Q: What does MACE-MPA-0 (a learned potential that was trained on PBE), at its own relaxed structure and not DFT's give for B2 TiNi (Pm-3m)?
A: The formation energy is -0.4 eV/atom.
Experiment gives it a formation enthalpy of -15.9 kcal/mol (CsCl type, 298 K).

Task: estimate the HSE06 result for Cu2ZnGeSe4 (I-4).
Answer: volume 22 Å³/atom
Experimentally, Cu2ZnGeSe4 (I-42m) has a volume of 21.73 Å³/atom (diffraction).

Task: estimate the B3LYP result for cubic zirconium oxide.
Answer: lattice constant a 5.117 Å
Experiment gives it a = 5.143 Å (diffraction).

Task: estimate the vdW-DF3-opt2 result for potassium thioantimonate (Cmc2₁).
Answer: lattice constant a 10.562 Å, lattice constant b 11.186 Å and lattice constant c 7.626 Å
Experimentally, it has a = 10.731, b = 11.279, c = 7.709 Å (powder, 295 K, synchrotron X-ray diffraction, on the paper's own axes).

Q: What does BLYP give for Au₃Hf (Pmmn)?
A: The volume is 20 Å³/atom.

Q: What does RPBE give for B11 AuTi?
A: The lattice constant a is 3.376 Å and the lattice constant c is 6.175 Å.
Experimentally, it has a = 3.335, c = 6.028 Å.

Q: What does PBE0 give for lead monoxide (P4/nmm)?
A: The computed band gap is 3.2 eV.
Measurements on PbO (P4/nmm) find a band gap of 1.9 eV (litharge (α, tetragonal)).

Q: What does B3LYP give for Zn2MoO4(TeO3) (P21)?
A: The formation energy is -1.7 eV/atom.

Q: What does r2SCAN+rVV10 give for Ag₂RbSbS₄ (P3₂21)?
A: The cohesive energy is 3.27 eV per atom.

Task: estimate the B3LYP result for EuLi₂GeS₄ (I4̄2m).
Answer: lattice constant a 6.561 Å and lattice constant c 8.091 Å
When it is measured, a = 6.545, c = 7.696 Å (tetragonal, 173 K).

Task: estimate the r2SCAN0 result for Re₂P (Pnma).
Answer: lattice constant a 5.482 Å, lattice constant b 2.921 Å and lattice constant c 9.989 Å
In experiments on it, a = 5.54, b = 2.939, c = 10.04 Å (diffraction, on the paper's own axes).

Task: estimate the B3LYP result for Sr2CaWO6 (P21/c).
Answer: volume 14 Å³/atom
When it is measured, the volume is 13.84 Å³/atom (293 K, diffraction).

Task: estimate the r2SCAN result for ZnEu₂Ge₂OS₆ (P4̄2₁m).
Answer: volume 22 Å³/atom

Q: What does HSE06 give for orthorhombic lanthanum indate?
A: The lattice constant a is 5.940 Å, the lattice constant b is 8.242 Å and the lattice constant c is 5.716 Å.
When it is measured, a = 5.941, b = 8.219, c = 5.725 Å (orthorhombic perovskite, single crystal, Pnma setting, on the paper's own axes).

Task: estimate the r2SCAN result for zinc-blende InAs (F-43m).
Answer: formation energy -0.4 eV/atom
When it is measured, the formation enthalpy is -58.6 kJ/mol (298 K).

Task: estimate the r2SCAN0 result for Bi₅Ti₃Cs (P6/mmm).
Answer: lattice constant a 5.764 Å and lattice constant c 9.743 Å

Task: estimate the r2SCANh result for L12 Ni₃Fe (Pm3̄m).
Answer: net magnetic moment 1.5 μB/atom
In experiments on Ni3Fe (Pm-3m), the saturation moment per atom is 1.183 μB (magnetic induction).

Q: What does rev-vdW-DF2 give for 1T-zirconium diselenide (P3̄m1)?
A: The lattice constant a is 3.765 Å and the lattice constant c is 6.145 Å.
Experimentally, ZrSe2 (P-3m1) has a = 3.77, c = 6.16 Å (1T).

Task: estimate the r2SCAN+rVV10 result for LiNiPO4 (Pnma) (remark: the highest polar mode's).
Answer: TO phonon at Γ 1135 cm⁻¹

Task: estimate the r2SCAN0 result for In₂BP₃O₁₂ (P6₃/m) (at the r²SCAN equilibrium geometry).
Answer: computed least direct gap 7.24 eV

Task: estimate the vdW-DF2 result for B1 gadolinium mononitride (remark: in its own antiferromagnetic order).
Answer: net magnetic moment 0.0 μB/atom
When it is measured, the saturation moment per atom is 3.3 μB (0 K).

Task: estimate the vdW-DF3-opt2 result for rock-salt AgBr (Fm-3m).
Answer: formation energy -0.3 eV/atom
Experimentally, it has a formation enthalpy of -23.78 kcal/mol (298.15 K).

Q: What does PBEsol give for CrVO4-type indium vanadate?
A: The formation energy is -2.1 eV/atom.

Task: estimate the optB86b-vdW result for FeB-type YNi (Pnma).
Answer: lattice constant a 7.021 Å, lattice constant b 4.154 Å and lattice constant c 5.402 Å
In the lab, YNi (Pnma) shows a = 7.12 Å (single crystal, single-crystal rotation and Weissenberg X-ray photographs, on the paper's own axes).

Q: What does r2SCAN+rVV10 give for jamesonite FePb₄Sb₆S₁₄?
A: The isotropic shear modulus is 17.6 GPa, the isotropic Young's modulus is 45.6 GPa, the isotropic Poisson's ratio is 0.293, the elastic constant C11 is 55.1 GPa, the elastic constant C12 is 22.4 GPa and the elastic constant C13 is 32.2 GPa.

Task: estimate the r2SCAN0 result for pyrochlore yttrium dititanate (Fd3̄m) (at the r²SCAN equilibrium geometry).
Answer: computed least direct gap 5.59 eV

Q: What does PBE give for full-Heusler MnRh₂Ge?
A: The volume is 14 Å³/atom.

Task: estimate the r2SCAN-L result for Ni₃Ta (P2₁/m).
Answer: lattice constant a 4.530 Å, lattice constant b 5.111 Å, lattice constant c 8.619 Å and cell angle β 100.82 degrees
As measured, it has a = 4.532, b = 5.125, c = 8.632 Å (quoted cell, on the paper's own axes).

Q: What does G0W0 from HSE06 give for NaIn(TeO3)2 (Pbca) (on the r2SCAN structure)?
A: The computed band gap is 5.5 eV.

Q: What does rVV10 give for Pt₂Pr (Fd3̄m)?
A: The volume is 21 Å³/atom.
Measurements on it find a volume of 19.09 Å³/atom (diffraction).

Q: What does PBE0 give for orthorhombic gadolinium orthoferrite?
A: The spin moment of Gd is 6.87 μB and the spin moment of Fe is 3.98 μB.

Task: estimate the vdW-DF-cx result for defect chalcopyrite mercury thiogallate.
Answer: computed band gap 1.6 eV
When it is measured, the band gap is 2.84 eV (defect chalcopyrite, 298 K).